When ZrTeSe2 in P21/c is calculated with hybrid DFT (HSE06), the calculated E_g is 1.08 eV.
We ran r2SCAN+U on LaFeGe2O7 in P21/c, no. 14 and found that its compression modulus is 135 GPa.
When Ca2PtAg in Fm-3m, no. 225 (spin-orbit: if heavy) is calculated with the Boltzmann equation for a metal (on r2SCAN's electron-phonon coupling, with PBEsol's spin-orbit correction), the ρ_ph(300 K) from r2SCAN with any SOC correction is 17.15 micro-ohm cm, the r2SCAN electron-phonon resistivity at 300 K in the lowest-resistivity direction, including any SOC correction is 17.15 micro-ohm cm, the ρ_max/ρ_min over directions (r2SCAN, SOC-corrected where applicable) is 1.00, the electronic mean free path ℓ at T = 300 K from r²SCAN, with any spin–orbit coupling correction included is 8.9 nm, the τ_Drude(300 K) is 10.9 fs and the r2SCAN square-wire resistivity ρ (w = 8 nm, T = 300 K, any SOC correction included) is 29.8 micro-ohm cm.
We ran DFT (r2SCAN) on HfMnCo4 in F-43m, no. 216 and found that its calculated E_g is 0.00 eV.
We ran DFT-PBEsol on Sc3S4 in Cmmm, no. 65 and found that its volume per atom is 19.2 Å^3/atom.
We ran r2SCAN+rVV10 on CdGeTe2 in R3m, no. 160 and found that its crystal density is 5.54 g/cm³, its energy above the convex hull of competing phases is 209 meV per atom and its cohesive energy is 2.68 eV/atom.
We ran DFT (r2SCAN) on Ge2TeSe2 in P4/nmm, no. 129 and found that its width of the photon-energy range with indefinite permittivity is 0.53 eV, its chroma √(a*² + b*²) is 4, its CIELAB lightness is 82, its CIELAB a* is -4, its CIE b* is 1 and its minimum ħω_p over polarizations is 0.73 eV.
When Ti5C4O in I4/m (spin-orbit: if heavy) is calculated with isotropic Eliashberg theory in r2SCAN, the isotropic Eliashberg T_c (r2SCAN, SOC-corrected where applicable) is 0.2 K.
We ran r2SCAN+U on CaCu2O3 in Cmmm, no. 65 and found that its compression modulus is 120 GPa.
As measured, InN (wurtzite, P63mc) has a density of 6.88 g/cm³ (300 K) and a cohesive energy of 175 kcal/mol. We ran DFT (r2SCAN) on InN in P42/mnm and found that its crystal density is 6.56 g/cm³, its energy above the convex hull of competing phases is 47 meV per atom and its cohesive energy is 3.65 eV/atom.
When Ca2PtO4 in Pbam, no. 55 is calculated with hybrid DFT (HSE06), the calculated minimum vertical gap between the valence and conduction bands is 3.16 eV.
We ran DFT (r2SCAN) on 2H-CuGaO2 in P63/mmc and found that its average LO phonon energy is 71 meV, its high-frequency relative permittivity used in polaron modelling is 5.47 and its static dielectric constant ε_0 in the Fröhlich polaron model is 9.9.
We ran DFT (r2SCAN) on Ni3In2Ga in P-6m2, no. 187 and found that its magnetization M is 0.00 μB per atom.
We ran DFT (r2SCAN) on AlV2O6 in P42/mnm and found that its volume per atom is 9.4 Å^3/atom.
We ran strained cells' levels (r2SCAN, without spin-orbit coupling) on Cu2MgSiTe4 in I-42m (temperature: 600, bands: hse06, carriers: electrons, doping: 19) and found that its electron deformation potential is 3.3 eV.
In experiments on MoS2 (R3m), the volume is 17.73 Å³/atom (diffraction). We ran HSE06+D3 on 3R-MoS2 in R3m, no. 160 and found that its volume per atom is 16.6 Å^3/atom.
We ran Meep, on r2SCAN on La6BiS7 in R3, no. 146 and found that its dense L/S contrast of the mask is 96.5 % and its mask ΔBF between two pitches is 5.9 nm.
We ran DFT (r2SCAN) on inverse perovskite Ti3InN and found that its modulus of elasticity in shear is 68 GPa and its modulus of elasticity is 179 GPa.
We ran DFT (r2SCAN) on LiZr3N4 in Pm-3m, no. 221 and found that its heat of formation is -1.73 eV/atom.
When AgCuAl2Se4 in I-42m, no. 121 is calculated with AMSET without the carriers' screening of phonons (r2SCAN's bands fitted to HSE06's, with spin-orbit coupling), the μ_e (AMSET, 600 K) is 166 cm²/Vs, the AMSET-calculated power factor (PF) at 600 K, maximised over electron concentration is 5.6 μW/(cm K²), the Seebeck coefficient calculated with AMSET at 600 K and an electron concentration of 10¹⁹ cm⁻³ is -177 uV/K, the peak n-type ZT at 600 K with an assumed lattice thermal conductivity is 0.27, the AMSET-calculated n-type mobility at 600 K along the axis with the second-highest mobility is 176 cm²/Vs and the electron POP scattering rate at 600 K (undoped crystal) is 53.2 per ps.
When LiW3O5N in Cmc21 is calculated with r2SCAN+U, the modulus of elasticity in shear is 58 GPa and the modulus of elasticity is 148 GPa.
We ran r2SCAN+rVV10 on InSb2Se4Cl in C2/m, no. 12 and found that its static dielectric constant is 59.0.
When Rb4Mg3Hg3Te8 in C2 is calculated with r2SCAN+rVV10, the volume per atom is 35.9 Å^3/atom.
When BePdSe2 in P-4m2, no. 115 is calculated with DFT (r2SCAN), the magnetization M is 0.00 μB per atom.
When DyScRhAg in F-43m, no. 216 is calculated with DFT (r2SCAN), the bulk resistivity at room temperature is 16.1 micro-ohm cm.
We ran r2SCAN+rVV10 with the gap of HSE06, with independent particles on AlSb3O6 in P21, no. 4 and found that its film k at 193 nm is 1.08 and its film refractive index at 193 nm is 2.22.
When SmReCo in Imma, no. 74 is calculated with DFT (r2SCAN), the volume per atom is 17.8 Å^3/atom.
We ran r2SCAN+U with the gap of HSE06, with independent particles on NiPdO3 in R3c, no. 161 and found that its film k at 365 nm is 2.27 and its film refractive index at 365 nm is 2.99.
We ran r2SCAN+U on InWO4 in C2/m, no. 12 and found that its volume per atom is 12.0 Å^3/atom.
When cubic NiP2 in Pa-3 (temperature: 600, bands: hse06) is calculated with Boltzmann transport with scattering in proportion to the density of states (r2SCAN's bands fitted to HSE06's, with spin-orbit coupling), the undoped Seebeck coefficient at 600 K (scattering rate proportional to the DOS) is 86 uV/K.
We ran DFT (r2SCAN) on Sc4Hf2Tc3Al3 in P-3m1, no. 164 and found that its compression modulus is 116 GPa.
When Bi2SbAsO8 in P-1, no. 2 is calculated with MPB, on r2SCAN+rVV10 with the gap of HSE06, the minimum wavelength for anomalous GVD in a waveguide is 583 nm.